crystal	space group	system	method	remark	result	lab value
ordered LaIn0.5Ga0.5	#123	(110) slab, 5.4 Å film	HSE	doubtful	work function 2.89 eV	-
MgBaF4	#36	(010) slab, 21.9 Å film	HSE12	-	theoretical smallest direct gap 9.144 eV	bulk MgBaF4 (Cmc21): optical gap 9.5 eV (absorption onset from transmission and excitation spectra)
Zn4P2BrCl	#82	-	SevenNet-0 (machine-learned potential)	-	volume 24.1 Å³/atom	-
InAu5	#155	-	GGA-PBEsol	-	near-Fermi-level density of states (DOS, window half-width ≈ 0.4 eV) 0.307 states/eV per atom	-
SnTi8	#139	C_i^{0} defect, 27-atom cell	GGA-PBEsol	-	near-Fermi-level density of states (DOS, window half-width ≈ 0.4 eV) 1.199 states/eV per atom	-
GaInS3	#9	-	GGA-PBEsol	doubtful: the cell and its end members may not have kept one structure	mixing enthalpy with respect to Cc Ga2S3 and Cc In2S3 15.19 meV per atom	-
GeS	#186	freestanding sheet, 1 layer	PET-OMat-S (machine-learned potential)	doubtful: it includes the strain energy of another functional's geometry	formation energy per atom -0.22 eV atom⁻¹	-
Cd3ZnO4	Cmmm	neutral Zn-on-Cd antisite (site 1 of 2), 32-atom cell, from the pure elements	vdW-DF3-opt2	doubtful: it includes the strain energy of another functional's geometry	energy of formation -0.42 eV	-
VNbSb4	#8	(010) slab, 7.2 Å film	GGA-PBEsol	-	near-Fermi-level density of states (DOS, window half-width ≈ 0.2 eV) 0.695 states/eV per atom	-
Ta2HfV2C5	#160	Si_C defect (next to 3 Hf and 3 Ta), 1 in 20	HISS	-	near-Fermi-level density of states (DOS, window half-width ≈ 0.4 eV) 0.203 states/eV per atom	-
Sc2IrNi3	R-3m	-	HSE	-	near-Fermi-level density of states (DOS, window half-width ≈ 0.4 eV) 0.605 states/eV per atom	-
Ca2Pt3InAl4	P-4m2	neutral In interstitial, 30-atom cell, from the pure elements	optB88-vdW	doubtful: it includes the strain energy of another functional's geometry	energy of formation 1.82 eV	-
Ag5Al3	C2/m	(100) surface, 13.9 Å film	r²SCAN	-	mean nearest-neighbour (NN) spacing 2.715 Å; distance between the top and bottom atomic planes of the slab 13.60 Å; minimum interatomic distance 2.657 Å	-
Mn3Si	#225	-	PBEsol+DMFT	-	largest lasting magnetic moment of any d shell in the paramagnetic regime 2.225 μB; largest equal-time local magnetic moment of any d shell 2.699 μB	-
AgMg3Ba4	#123	In_Mg defect (14-fold site), 1 in 12	GGA-PBEsol	doubtful	substitution energy -0.82 eV	-
Ga3PtMg3Ge2	#189	(10-10) slab, 17.5 Å film	HSE	-	near-Fermi-level density of states (DOS, window half-width ≈ 0.2 eV) 0.190 states/eV per atom	-
ordered Zr0.25Ti0.75Se2	-	freestanding sheet	HSE	-	CBM depth below vacuum 5.22 eV	-
Pb3InZr5	#193	Ge_In defect, 1 in 4	PET-MAD-S 1.6 (machine-learned potential)	-	substitution energy -1.35 eV	-
VCrTlI6	#149	(11-20) slab, 10.6 Å film	LDA	-	work function 5.16 eV	-
V8Mo	I4/mmm	(101) surface, 11.3 Å film	N12	-	near-Fermi-level density of states (DOS, window half-width ≈ 0.2 eV) 1.428 states/eV per atom	-
Ru2O5	#12	(100) slab, 7.7 Å film	r²SCAN+SOC	-	near-Fermi-level density of states (DOS, window half-width ≈ 0.2 eV) 0.567 states/eV per atom	-
Cd2Si2PAs3	#5	-	vdW-DF3-opt2	-	average electron effective mass 0.06 m0	-
VPt4S3Se7	Cm	sheet, 2 layers	HSE06+D3(BJ)	-	largest local spin magnetic moment μ_spin 1.480 μB	-
Cu7Ag3	#99	(110) slab, 3.9 Å film	GGA-PBEsol	-	surface energy σ 1.48 J/m2	-
TiCuGe	#62	(010) slab, 7.6 Å film	r²SCAN	-	mean nearest-neighbour (NN) spacing 2.443 Å; distance between the top and bottom atomic planes of the slab 6.052 Å; minimum interatomic distance 2.298 Å	-
ZrTa3Nb4	P4/mmm	neutral Zr vacancy, 32-atom cell	r²SCAN	-	average nearest-neighbor outward relaxation at the defect site -0.243 Å; maximum host-atom displacement Δr_max 0.243 Å	-
Ag2ScYSr2S2Se4	#12	-	GGA-PBEsol	-	formation energy per atom -1.53 eV atom⁻¹	-
CuCa3N2O	#123	(110) slab, 4.9 Å film	HSE	doubtful: it includes the strain energy of another functional's geometry	surface energy σ 0.67 J/m2	-
Bi2S2Se	#71	-	EV93	doubtful	orientationally averaged electronic relative permittivity εr,∞ 13.75; long-wavelength index of refraction (isotropic average) 3.708	-
BaZnGe	P63/mmc	-	PET-OMAD-S (machine-learned potential)	-	formation energy per atom -0.49 eV atom⁻¹	-
Y6C2PS3	#12	(010) slab, 5.6 Å film	HSE	-	near-Fermi-level density of states (DOS, window half-width ≈ 0.2 eV) 0.190 states/eV per atom	-
Y2Ge3N4O3	#113	(100) slab, 3.9 Å film	GGA-PBEsol	-	surface energy σ 1.85 J/m2	-